- Fe3PdPt3Ni5 (Pmmm): GGA-PBE DOS near EF (about ±0.4 eV) 0.948 states/eV per atom, spin polarization near the Fermi level -51.04 %, largest atomic spin magnetic moment 3.055 μ_B
- Ca₃H₂I₄ (No. 139): GGA-PBEsol formation enthalpy -1.22 eV atom⁻¹
- InAl₂P₃ (No. 156), (11-20) slab, t_film = 7.9 Å: HSEsol calculated Eg^dir 2.247 eV
- hexagonal diamond Sn (P63/mmc): DFT-LDA V/N 33.6 Å³/atom [experiment: Sn (I41/amd): volume 27.05 Å³/atom (diffraction)]
- ordered Ge₁.₅Si₁.₅N₄ (No. 146), substitutional carbon on the nitrogen site (C_N) (next to 3 Si), sublattice concentration 1/16: GGA-PBEsol net magnetic moment of the simulation cell (spin only) 1 μ_B, largest atomic spin magnetic moment 0.368 μ_B
- Y2Sc2InN5 (C2/m), (100) surface, 9.5 Å film: r²SCAN (remark: doubtful: it includes the strain energy of another functional's geometry) surface energy γ 3.29 J m⁻²
- CoAg₂Cu (No. 99): MACE-MPA-0 (machine-learned potential) bulk modulus B 109 GPa
- HfNbN2 (P3m1), Zr substituting for Hf, 1 in 9: GGA-PBEsol DOS near EF (about ±0.4 eV) 0.351 states/eV per atom
- ordered NbAs₀.₇₅P₀.₂₅ (No. 8), substitutional carbon on the phosphorus site (C_P), sublattice concentration 1/6: r2SCAN+D3(BJ)-ATM DOS near EF (about ±0.4 eV) 0.297 states/eV per atom
- Sr₃CrN₃ (No. 176), substitutional copper on the chromium site (Cu_Cr), sublattice concentration 1/4: AM05 DOS near EF (about ±0.4 eV) 0.228 states/eV per atom, spin polarization near the Fermi level 1.67 %, net magnetic moment of the simulation cell (spin only) 0.938 μ_B, largest atomic spin magnetic moment 0.124 μ_B
- wurtzite GaSb (P63mc), (11-20) surface, 8.5 Å film: DFT-LDA surface energy γ 0.57 J m⁻²
- Ta (Im-3m), (001) surface, 6.6 Å film: GGA-PBEsol (remark: doubtful: it includes the strain energy of another functional's geometry) surface energy γ 3.02 J m⁻² [experiment: Ta (bcc, Im-3m): mean surface energy 2.9 J/m² (value for 0 K)]
- YNbO4 (P21), (100) surface, 15.3 Å film: GGA-PBEsol calculated Eg^dir 2.669 eV [experiment: bulk YNbO4 (C2/c): band gap 4.1 eV]
- SrCdSnH2 (P3m1), (11-20) surface, 9.5 Å film: HSE E_vac − E_CBM 3.58 eV
- Li₆AgZn (No. 166): GGA-PBE DOS near EF (about ±0.4 eV) 0.412 states/eV per atom
- GeSi₂O₆ (No. 21): HSE06@PBE calculated VBM–CBM gap 6.39 eV
- LiMg (Amm2), neutral H interstitial, under -1.5% of biaxial strain in the (10-10) plane, 32-atom cell, Li-rich: MACE-MPA-0 (machine-learned potential) E_f -0.43 eV
- CsCl-type LiHg (Pm-3m), neutral Li-on-Hg antisite, 32-atom cell: AM05 DOS near EF (about ±0.4 eV) 0.296 states/eV per atom
- ordered Ga₀.₆Al₀.₄As₀.₂Sb₀.₈ (No. 8), (010) slab, t_film = 4.3 Å: SCAN calculated Eg^dir 1.549 eV
- baddeleyite (zirconium oxide), substitutional titanium on the zirconium site (Ti_Zr), sublattice concentration 1/8: MACE-MPA-0 (machine-learned potential) substitution energy 1.40 eV
- BaSnS₂ (No. 14), (010) slab, t_film = 18.1 Å: PET-OMat-S (machine-learned potential) surface energy γ 0.17 J m⁻²
- scandium orthoaluminate (ScAlO₃) (No. 146), substitutional manganese on the scandium site (Mn_Sc) (site 2 of 2), sublattice concentration 1/8: GGA-PBEsol net magnetic moment of the simulation cell (spin only) 4 μ_B, largest atomic spin magnetic moment 3.097 μ_B
- Co₃NiFe₈ (No. 221): r²SCAN DOS near EF (about ±0.4 eV) 0.572 states/eV per atom, spin polarization near the Fermi level -52.09 %, largest atomic spin magnetic moment 2.982 μ_B
- MnZnTe₂ (No. 58), (001) slab, t_film = 6.3 Å: GGA-PBE DOS near EF (about ±0.4 eV) 0.448 states/eV per atom, spin polarization near the Fermi level -28.67 %, largest atomic spin magnetic moment 4.012 μ_B
- YGaAl₄N₆ (No. 8), substitutional germanium on the aluminum site (Ge_Al) (site 2 of 4), sublattice concentration 1/8: GGA-PBE substitution energy 3.96 eV
- 1T-stannic sulfide, two-dimensional structure, 2-layer stack: LDA (VWN) hole eff. mass (directional harmonic avg.) 0.429 m_e
- TiSnS₂Se₂ (No. 12), two-dimensional structure, number of layers: 1: PBE+D3(BJ) formation enthalpy -0.70 eV atom⁻¹
- CsKS (No. 216), (110) slab, t_film = 10.9 Å: RPBE ionization potential 2.42 eV
- BiInSe3 (C2/m), sheet, 2 layers: r2SCAN+D3(BJ) calculated VBM–CBM gap 0.74 eV [experiment: BiInSe3 (alloy, R-3m): band gap 0.85 eV (film, optical)]
- PdPtTe₂ (No. 160), substitutional sulfur on the tellurium site (S_Te) (next to 3 Pd), sublattice concentration 1/14: SevenNet-0 (machine-learned potential) (remark: doubtful: it includes the strain energy of another functional's geometry) substitution energy 0.20 eV
- hexagonal niobium disilicide, (0001) slab, t_film = 6.6 Å: GGA-PBEsol WF 4.14 eV [experiment: NbSi2 (P6222): work function 4.34 eV]
- MgZn₅O₆ (No. 8), substitutional silver on the zinc site (Ag_Zn) (site 5 of 5), sublattice concentration 1/15: r2SCAN+D3(BJ) net magnetic moment of the simulation cell (spin only) 1 μ_B, largest atomic spin magnetic moment 0.264 μ_B